[r²SCAN] GeSi3 (Pmmn), +3% biaxial strain in the (001) plane: longest Ge bond length in the first coordination shell = 2.438 Å, strain perpendicular to the (001) plane = -2.197 %
[PET-OMat-S+D3(BJ) (machine-learned potential)] tetragonal BaZrO₃ (barium zirconate) (I4/mcm), (001) in-plane biaxial strain of +3%: mean atomic volume = 15.6 Å^3/atom [measured: unstrained BaZrO3 (Pm-3m): volume = 14.73 Å³/atom (diffraction)]